DFT results

InCu4Mg (space group F-43m) was studied in PBEsol, where its lowest zone-center optical phonon frequency (negative if imaginary) equals 93.64 cm^-1.
Within WC, In2ZnLaCd (space group I4mm) is found to have a D(E) averaged from about 0.2 eV below to about 0.2 eV above EF of 0.262 states/eV per atom.
Within PET-OMat-S (machine-learned potential), V4PtZn (space group P4/mmm) is found to have a lowest zone-center optical phonon frequency (negative if imaginary) of 30.04 cm^-1.
Within LDA, Ga2Sb2Te5Se (space group Cm) is found to have a computed minimum vertical band gap of 0.581 eV.
Sr2H4SeS3 (space group Cm) ([001] axis strained uniaxially by -3%) was studied in rVV10 (remark: without LO-TO splitting), where its highest-frequency Γ mode without LO–TO splitting equals 2576 cm^-1.
zircon-type LuPO4 (space group I41/amd) was studied in PBEsol, where its E_f equals -3.1 eV atom⁻¹. Measurements on it find a formation enthalpy of -3.378 eV/atom (powder, 298.15 K, oxide-melt solution calorimetry).
Be3HgTe4 (space group P-43m) was studied in r2SCAN+D3(BJ), where its computed bandgap energy equals 1.3 eV.
HgCd4SSe4 (space group R3m) (+0.8% equibiaxial strain in (0001)) was studied in r2SCAN, where its energy difference ΔE with respect to the unstrained lattice equals 0.967 meV/atom and its mean in-plane stress (negative in compression) equals 0.684 GPa.
Pb4STe3 (space group C2/m) (-0.75% uniaxial strain along [010]) was studied in r2SCAN, where its longest Pb bond length in the first coordination shell equals 3.265 Å and its avg. transverse strain εT equals 0.239 %.
InSbGeTe4 (space group R3m) (-1% equibiaxial strain in (0001)) was studied in HSE06, where its computed bandgap energy equals 0.4 eV.
Within r2SCAN+SOC, Ti4Cu2SbP5 (space group Fmm2) (remark: doubtful) is found to have an enthalpy of mixing ΔH_mix from the P-4m2 end members CuTi2Sb3 and CuTi2P3 of 73.67 meV/atom.
Within PET-OMAD-S (machine-learned potential), Nb3Ti3C4Si2 (space group P3m1) is found to have a mean atomic volume of 12 Å³ per atom.
H4SnP2F2 (space group C2/m) (-2% equibiaxial strain in (001)) was studied in rVV10, where its energy difference ΔE with respect to the unstrained lattice equals 2.384 meV/atom and its mean in-plane stress (negative in compression) equals -1.349 GPa.
Ta2BP (space group P63/mmc) was studied in revTPSS, where its E_f equals -0.9 eV atom⁻¹.
Within PBEsol+D3, Cl3F (space group Cmc21) (external pressure of 8 GPa) is found to have a mean atomic volume of 17 Å³ per atom.
Ge5SSe2Te2 (space group R3m) was studied in r2SCAN, where its computed minimum vertical band gap equals 0.707 eV.